First-principles data

[LDA] chalcopyrite cadmium tin diarsenide: volume = 27.1 Å³/atom
[SCAN+rVV10] SnSi6C (P-42m), -1.2% biaxial strain in the (001) plane: volume = 18.2 Å³/atom
[OFR2] Y6Sb3TeSe2 (C2/m): volume = 27.0 Å³/atom
[PBEsol] ZnCd2SeTeS (Cc): volume = 26.6 Å³/atom
[PBEsol+D3(BJ)] LiClF (I4/mmm): volume = 14.0 Å³/atom
[PBEsol] Al4PAs2Sb (P-42m), +2.4% uniaxial strain along [110]: volume = 24.0 Å³/atom
[LDA] cadmoselite (cadmium(II) selenide): volume = 27.8 Å³/atom; vs lab value: volume 28.05 Å³/atom (diffraction)
[r2SCAN] CaAu5 (F-43m): volume = 19.7 Å³/atom
[EAM (force field)] TaCoAl5 intermetallic (P4/mmm) (remark: doubtful: it relaxed to a cell whose proportions differ from the given one's by over 8%): volume = 16.9 Å³/atom
[PET-OMAD-S+D3(BJ) (machine-learned potential)] MgZn2O3 (magnesium zinc oxide) (P3m1), +1% biaxial strain in the (0001) plane: volume = 11.7 Å³/atom
[r2SCAN+SOC] SrTiSb (strontium titanium antimonide) (I4/mmm), -0.5% biaxial strain in the (110) plane: volume = 27.5 Å³/atom
[PET-MAD-S 1.6 (machine-learned potential)] BaTaNbF6 (barium tantalum niobium fluoride) (P312): volume = 15.1 Å³/atom